Simulation summary

WTe2 [Pmn21] was studied in RPBE (remark: it relaxed far from the starting structure; without LO-TO splitting), where its highest phonon wavenumber at q = 0 (without LO–TO splitting) equals 231 cm⁻¹.
Within revPBE, jacobsite (manganese ferrite) is found to have a bulk modulus B_0 of 142 GPa. In the lab, MnFe2O4 (Fd-3m) shows a bulk modulus of 185 GPa (spinel).
Within revPBE, USi3 [Pm-3m] is found to have a unit-cell edge length a of 4.039 Å. When it is measured, a = 4.036 Å (diffraction).
Ag2MoI4O14 [C2/c] was studied in HSE06, where its calculated E_g^dir equals 3.68 eV.
orthorhombic osmium diboride [Pmmn] was studied in LDA, where its unit-cell edge length a equals 2.845 Å, its lattice parameter b equals 4.641 Å and its c lattice constant equals 4.042 Å. In experiments on it, a = 4.684, b = 2.871, c = 4.075 Å (on the paper's own axes).
Within vdW-DF3-opt2, type-II clathrate Na3Si17 is found to have a longitudinal wave velocity v_l of 7.74 km/s, a shear-wave speed of 4.44 km/s and a characteristic Debye temperature Θ of 541 K. In experiments on Na3Si17 (Fd-3m), the Debye temperature is 575 K (type-II clathrate, calorimetric, heat capacity).
C15 ZrV2 [Fd-3m] was studied in BLYP, where its longitudinal wave velocity v_l equals 4.77 km/s, its shear-wave speed equals 1.13 km/s and its characteristic Debye temperature Θ equals 148 K. When it is measured, the Debye temperature is 219 K (Laves phase, calorimetric).
Y2Fe14B [P42/mnm] was studied in GGA-PBEsol, where its cell volume per atom equals 12 A^3/atom. In the lab, it shows a volume of 13.54 Å³/atom (diffraction).
K2Zn(CN)4 [Fd-3m] was studied in BEEF-vdW, where its elastic tensor component C33 equals 25.1 GPa, its elastic tensor component C44 equals 3.5 GPa and its elastic tensor component C66 equals 3.5 GPa.
Within optB88-vdW, stannite copper zinc germanium selenide is found to have a unit-cell edge length a of 5.649 Å and a c lattice constant of 11.322 Å. Measurements on it find a = 5.61, c = 11.047 Å (stannite, 300 K).
KInSe2 [C2/c] was studied in r2SCAN0, where its unit-cell edge length a equals 11.501 Å, its lattice parameter b equals 11.502 Å, its c lattice constant equals 15.625 Å and its unit cell parameter beta equals 99.71 degrees.
Within rVV10, rhenium trichloride (ReCl3) [R-3m] is found to have a unit-cell edge length a of 10.435 Å and a c lattice constant of 19.475 Å. Experimentally, it has a = 10.33, c = 20.36 Å (single crystal, high-temperature form, hexagonal axes, X-ray diffraction).
Within RPBE, Ca3Cr2Si3O12 garnet is found to have an elastic tensor component C33 of 253 GPa, an elastic tensor component C44 of 73.4 GPa and an elastic tensor component C66 of 73.4 GPa. As measured, it has a C44 of 84 GPa (uvarovite, garnet, single crystal, 298 K).
pyrope garnet Mg3Al2Si3O12 was studied in RPBE, where its frequency of the highest optical mode at Γ with LO–TO splitting equals 1001 cm⁻¹.
Within r2SCAN+rVV10, gallium trichloride (GaCl3) [C2/m] is found to have a unit-cell edge length a of 11.947 Å, a lattice parameter b of 6.742 Å, a c lattice constant of 6.959 Å and a unit cell parameter beta of 125.78 degrees.
Pb2(VO)3(SeO3)5 [Pnma] was studied in GGA-PBEsol (remark: in its own antiferromagnetic order), where its magnetic moment per atom equals 0.0 μB per atom.